DFT results

## η-carbide-type Mo₃Co₃N
r2SCAN results
computed bandgap: 0.00 eV

## K4Be3O5 (C2/c)
an optimally tuned hybrid results
computed bandgap: 6.66 eV

## Rb₃GaSb₂ (Ibam, orthorhombic)
r2SCAN+rVV10 results
computed bandgap: 0.80 eV

## Ni₃₂C (Pm-3m, cubic), no spin
r2SCAN results
computed bandgap: 0.00 eV

## Fe₈AuSe₁₅ (P1, triclinic)
r2SCAN results
computed bandgap: 0.00 eV

## GeAs₂Se₄ (R-3m, rhombohedral)
HSE06 results
computed bandgap: 0.84 eV

## Ag2CdGeS4 (Pmn21)
HSE06 results
computed bandgap: 1.77 eV
measured: Ag2CdGeS4 (Pna21): band gap = 2.32 eV (UV/vis/NIR diffuse reflectance)

## K₂CeTe₃O₁₂ (R-3m, rhombohedral)
HSE06 results
computed bandgap: 3.46 eV